alpha-CuV2O6 (P-1) was studied in r2SCAN+U+rVV10, where its bulk modulus equals 97 GPa.
As2O3 (P21) was studied in r2SCAN+rVV10, where its bulk modulus equals 20 GPa. When As2O3 (P21/c) is measured, the bulk modulus is 15.4 GPa (fitted together with its high-pressure forms, by compression).
Within r2SCAN, scheelite-type lithium scandium tetrafluoride is found to have a bulk modulus of 101 GPa.
Within r2SCAN, Cu2HgSe2S (Cmc21) is found to have a bulk modulus of 69 GPa.
Zr5Sb4 (P63/mcm) was studied in r2SCAN, where its bulk modulus equals 113 GPa.
Ta6Si5 (Ibam) was studied in r2SCAN, where its bulk modulus equals 217 GPa.
Within r2SCAN, cadmium gallate (Imma) is found to have a bulk modulus of 184 GPa.
Ti5Ge4 (Pnma) was studied in r2SCAN, where its bulk modulus equals 138 GPa.
Within r2SCAN, GaCaGeH (P3m1) is found to have a bulk modulus of 57 GPa.
Within r2SCAN, zinc selenide is found to have a bulk modulus of 65 GPa. Experimentally, it has a bulk modulus of 64 GPa.
ScTe2 (Immm) was studied in r2SCAN+rVV10, where its bulk modulus equals 55 GPa.
Na4ZnO3 (Cc) was studied in r2SCAN+U, where its bulk modulus equals 52 GPa.
Within r2SCAN+U, perovskite CrInO3 is found to have a bulk modulus of 213 GPa.
Sc2OSe2 (Pnma) was studied in r2SCAN, where its bulk modulus equals 80 GPa.
Within r2SCAN, FeBe (P4/mmm) is found to have a bulk modulus of 159 GPa.
Cu3SiO4 (Cmme) was studied in r2SCAN+U, where its bulk modulus equals 105 GPa.
Bi2Ra5O2 (P4/mmm) was studied in r2SCAN+rVV10, where its bulk modulus equals 37 GPa.
Within r2SCAN, Sc2MoO10Te2 (P21/c) is found to have a bulk modulus of 47 GPa.
Within r2SCAN+rVV10, BiY4Te3 (I4/mmm) is found to have a bulk modulus of 67 GPa.
Within r2SCAN, Li2GeVO5 (P4/nmm) is found to have a bulk modulus of 104 GPa.
GaCu2LaGe (P4/nmm) was studied in r2SCAN, where its bulk modulus equals 100 GPa.
chalcopyrite magnesium silicon phosphide was studied in r2SCAN, where its bulk modulus equals 79 GPa.
Li4ZrNbTe2O12 (P1) was studied in r2SCAN, where its bulk modulus equals 124 GPa.
Within r2SCAN+rVV10, TiPb3O5 (P21) is found to have a bulk modulus of 31 GPa.
dichromium carbide (Pbcn) was studied in PBEsol, where its bulk modulus equals 305 GPa.
Within r2SCAN, ordered Hf0.5Ti0.5Ru (Fm-3m) is found to have a bulk modulus of 217 GPa.
Within r2SCAN, Li2Si (R-3m) is found to have a bulk modulus of 34 GPa.
Within r2SCAN+U+rVV10, WFeO4Cl (P4/nmm) is found to have a bulk modulus of 46 GPa.
Ag2TeS3 (Cc) was studied in r2SCAN, where its bulk modulus equals 29 GPa.
Within r2SCAN+rVV10, MgSb2Te4 (R-3m) is found to have a bulk modulus of 33 GPa.
Within r2SCAN+rVV10, HfMoSb4 (Cm) is found to have a bulk modulus of 101 GPa.
V2Mo2C3 (C2/m) was studied in r2SCAN, where its bulk modulus equals 254 GPa.